DFT results

r2SCAN+rVV10 predicts that PtMo<sub>2</sub>Se<sub>2</sub>Te<sub>4</sub> in P-6m2, No. 187 ((0001) plane strained biaxially by +2%) has a unit-cell edge length a of 3.629 Å, a length of lattice vector c of 20.52 Å, a crystal density of 7.492 g/cm³, an average nearest-neighbor distance of 2.678 Å, a shortest Te–neighbor distance in the first coordination shell of 2.741 Å and a first-shell Te bond distance (max.) of 2.741 Å.
r²SCAN predicts that ScNbO<sub>4</sub> in P-4m2, No. 115 has a unit-cell edge length a of 3.496 Å, a length of lattice vector c of 5.200 Å, a crystal density of 5.275 g/cm³, an average nearest-neighbor distance of 2.010 Å and a minimum nearest-neighbour distance for Nb of 1.971 Å.
As measured, Cl (Cmce) has a = 6.18, b = 4.417, c = 8.171 Å (55 K, diffraction, on the paper's own axes). HSE06+D3 gives Cl in Cmce (remark: doubtful: two programs disagree under rev-vdW-DF2) a unit-cell edge length a of 6.729 Å.
r²SCAN predicts that La<sub>3</sub>Cu<sub>2</sub>Sn<sub>4</sub> in C2/m, No. 12 ((100) plane strained biaxially by +2%) has a unit-cell edge length a of 11.77 Å, a cell length b of 4.668 Å, a length of lattice vector c of 9.185 Å, a crystal density of 6.861 g/cm³, an average nearest-neighbor distance of 2.806 Å and a shortest La–neighbor distance in the first coordination shell of 3.253 Å.
In experiments on Cu2ZnSiTe4 (I-42m), a = 5.98, c = 11.78 Å (tetragonal) and the density is 5.77 g/cm³ (stannite, 300 K, X-ray). r²SCAN predicts that stannite Cu<sub>2</sub>ZnSiTe<sub>4</sub> has a unit-cell edge length a of 5.978 Å, a length of lattice vector c of 11.90 Å, a crystal density of 5.707 g/cm³ and an average nearest-neighbor distance of 2.570 Å.
r²SCAN predicts that BaIrGeO6 in P312 (+2% biaxial strain in the (0001) plane) has a unit-cell edge length a of 5.230 Å, a length of lattice vector c of 5.686 Å, a crystal density of 6.141 g/cm³, an average nearest-neighbor distance of 2.013 Å, a shortest Ba–neighbor distance in the first coordination shell of 2.692 Å and a first-shell Ba bond distance (max.) of 2.692 Å.
r²SCAN gives CuNi<sub>4</sub>Al<sub>5</sub> in P3m1, No. 156 (under 2 GPa) a unit-cell edge length a of 2.703 Å, a length of lattice vector c of 19.76 Å, a crystal density of 5.753 g/cm³, an average nearest-neighbor distance of 2.431 Å and an average nearest-neighbor distance at the 12-coordinate Cu site of 2.613 Å.
r²SCAN predicts that Au3Ag2Zn in Cmmm has a unit-cell edge length a of 4.134 Å, a length of lattice vector c of 7.826 Å, a crystal density of 14.30 g/cm³ and an average nearest-neighbor distance of 2.797 Å.